Computed values

Li7Rh2Ga (space group Imma)
functional: DFT (PBE)
formation energy: -0.21 eV/atom

potassium fluoride (KF3) (space group R-3m)
functional: r2SCAN+rVV10
volume: 14.1 Å³/atom

RaWO4 (space group I41/a)
functional: r2SCAN meta-GGA
magnetic moment: 0.00 μB/atom

europium digermanide (space group P-3m1)
functional: r2SCAN meta-GGA
largest atomic moment: 6.85 μB
magnetisation: 0.00 T
size of the spin polarisation at Fermi level: 0.0 %
lead of parallel spins over the best other order: -3 meV per magnetic atom

lithium iron nitride (Li11Fe4N8) (space group C2)
functional: r2SCAN meta-GGA
volume: 9.4 Å³/atom

tungsten cobalt phosphide (WCoP) (space group P-62m)
functional: r2SCAN meta-GGA
formation energy: -0.35 eV/atom

copper iridium fluoride (CuIrF6) (space group P-1)
functional: r2SCAN meta-GGA
magnetic moment: 0.25 μB/atom

Rb2SiI6 (space group Fm-3m)
functional: HSE06 hybrid DFT
calculated band gap: 0.67 eV

PtI3Cl (space group I-4)
functional: r2SCAN+rVV10
volume: 32.5 Å³/atom

Li2MgZnP2 (space group R3m)
functional: HSE06 hybrid DFT
formation energy: -0.74 eV/atom

VBr4 (space group P2/m), kelvin: 600
functional: PBEsol+DMFT on the frontier bands at 600 K, paramagnetic
gap of the paramagnet by DMFT on the frontier bands: 1.2 eV
lasting local moment by DMFT on the frontier bands: 1 μB
instantaneous local moment along one axis by DMFT on the frontier bands: 1 μB

Mn2Li3GeP (space group P4mm)
functional: r2SCAN meta-GGA
largest atomic moment: 3.80 μB
magnetisation: 0.00 T
lead of parallel spins over the best other order: -355 meV per magnetic atom

kesterite-type copper zinc tin sulfide
functional: r2SCAN meta-GGA
density: 4.60 g/cm³
energy above competing phases: 2 meV/atom
cohesive energy: 3.62 eV/atom
observed: density 4.49 g/cm³ (tetragonal)

Co2NaAs3O10 (space group P-1)
functional: r2SCAN+U
volume: 12.5 Å³/atom
observed: volume 12.44 Å³/atom (298 K, diffraction)

chromium iridium silicide (CrIrSi) (space group Pnma)
functional: r2SCAN meta-GGA
largest atomic moment: 3.09 μB
magnetisation: 0.00 T
size of the spin polarisation at Fermi level: 0.0 %
lead of parallel spins over the best other order: -217 meV per magnetic atom

cesium lanthanum niobium oxide (CsLaNb2O7) (space group P4/mmm)
functional: r2SCANh
volume: 15.6 Å³/atom
observed: volume 15.49 Å³/atom (296 K, diffraction)